Simulation summary

r²SCAN+U predicts that SrGdMnGeO6 [P21] has a shear elastic modulus of 89 GPa and an E-modulus of 225 GPa.

DFT-r2SCAN gives FeRu₂ [Cmcm] a shear elastic modulus of 131 GPa and an E-modulus of 335 GPa.

r²SCAN+U+rVV10 gives Fe₂O(SO₄)₂ [C2/m] a shear elastic modulus of 41 GPa and an E-modulus of 103 GPa.

DFT-r2SCAN predicts that HfTi2C3 [Immm] has a shear elastic modulus of 187 GPa and an E-modulus of 451 GPa.

DFT-r2SCAN predicts that TiTa₃N₄ [Pm-3m] has a shear elastic modulus of 153 GPa and an E-modulus of 399 GPa.

DFT-r2SCAN gives magnesium metaborate (MgB₂O₄) [C2/c] a shear elastic modulus of 67 GPa and an E-modulus of 172 GPa.

DFT-r2SCAN predicts that Nb6VGe [Pm-3] has a shear elastic modulus of 83 GPa and an E-modulus of 215 GPa.

DFT-r2SCAN gives niobium oxide phosphate (NbO(PO₄)) [Pnma] a shear elastic modulus of 43 GPa and an E-modulus of 104 GPa.

As measured, Yb2Si2O7 (C2/m) has a shear modulus of 62 GPa and a Young's modulus of 162 GPa. DFT-r2SCAN gives thortveitite-type ytterbium pyrosilicate a shear elastic modulus of 67 GPa and an E-modulus of 175 GPa.

r²SCAN+rVV10 gives IrSi₂O₆ [P-1] a shear elastic modulus of 29 GPa and an E-modulus of 76 GPa.

r²SCAN+rVV10 gives SnS₃ [P2₁/m] a shear elastic modulus of 9 GPa and an E-modulus of 24 GPa.

DFT-r2SCAN predicts that Fe₃Sb [P6₃/mmc] has a shear elastic modulus of 48 GPa and an E-modulus of 126 GPa.

DFT-r2SCAN gives FeCoP [P-62m] a shear elastic modulus of 110 GPa and an E-modulus of 278 GPa.

DFT-r2SCAN gives Sr₂FeGaAsO₃ [P4/nmm] a shear elastic modulus of 58 GPa and an E-modulus of 145 GPa.

DFT-r2SCAN gives Cu₁₂ZrV₄Se₁₆ [I-43m] a shear elastic modulus of 15 GPa and an E-modulus of 39 GPa.

r²SCAN+U gives Cu₃HgMnSbO₆ [P1] a shear elastic modulus of 28 GPa and an E-modulus of 75 GPa.

DFT-r2SCAN gives Co₂ZnAl [Fm-3m] a shear elastic modulus of 108 GPa and an E-modulus of 264 GPa.

r²SCAN+U predicts that Li₂MnVO₄F [Pnma] has a shear elastic modulus of 37 GPa and an E-modulus of 94 GPa.

DFT-r2SCAN gives Mo₂Be₆C₅ [R-3m] a shear elastic modulus of 248 GPa and an E-modulus of 565 GPa.

DFT-r2SCAN predicts that Fe2Be13B [R-3m] has a shear elastic modulus of 134 GPa and an E-modulus of 309 GPa.

r²SCAN+U gives Mg₂VO₃ [Ibam] a shear elastic modulus of 123 GPa and an E-modulus of 298 GPa.

r²SCAN+U gives LuCuO₃ [P6₁22] a shear elastic modulus of 68.2 GPa and an E-modulus of 180 GPa.

DFT-r2SCAN gives Li₅BO₄ [Pbca] a shear elastic modulus of 65 GPa and an E-modulus of 159 GPa.

DFT-r2SCAN gives Cs₄HgCdAsP [R3m] a shear elastic modulus of 6 GPa and an E-modulus of 17 GPa.